First-principles data

Compound; Space group; Case; Functional; Remark; Result; lab value
TiPt5P; P4/mmm; shear strain of +2.25% between the [110] and [001] directions; MACE-MPA-0 (machine-learned potential); without LO-TO splitting; maximum zone-center phonon frequency (no LO-TO splitting) 320 cm-1; -
In4Al2P3Sb3; P3m1; -; HSE06; -; calculated direct band gap 0.155 eV; -
RbCaSbCl6; P312; -; HISS+SOC; -; "calculated direct band gap 4.475 eV; Voigt–Reuss–Hill shear modulus 4.91 GPa; Hill-averaged Young's modulus 13.10 GPa; C11 26.71 GPa; C12 17.26 GPa; C13 8.81 GPa"; -
InAu2Sb; P1; -; mBEEF; -; DOS within ~0.4 eV of EF 0.379 states/eV per atom; -
CoAsO4; C2/m; P = 6 GPa; r²SCAN+D3(BJ); -; volume per atom 9 Å3/atom; -
CdZn3S3Te; Cm; -1.5% uniaxial strain along [100]; PET-OMAD-S (machine-learned potential); -; "strain energy 1.206 meV per atom; uniaxial normal stress (compression negative) -1.089 GPa"; -
MgLa2Y; P4mm; -; LDA; -; ΔHf 0.0 eV atom⁻¹; -
TiPtS3Te; P3m1; -; rVV10; -; "C33 42.69 GPa; C44 13.78 GPa; ν (Hill average) 0.283"; -
beta-ZrSi; -; +1.2% [010] uniaxial strain; HSE06; -; volume per atom 18 Å3/atom; unstrained ZrSi (Cmcm): volume 17.49 Å³/atom (diffraction)
Fr2AgAuS2; C2/m; -; PET-MAD-S 1.6 (machine-learned potential); -; volume per atom 36 Å3/atom; -
Sr2SnPbSi; Pm; (010) biaxial strain, ε = -2.4%; r²SCAN+SOC; -; calculated VBM–CBM gap 0.0 eV; -
PdCu2; C2/m; -; HSE06; -; volume per atom 13 Å3/atom; -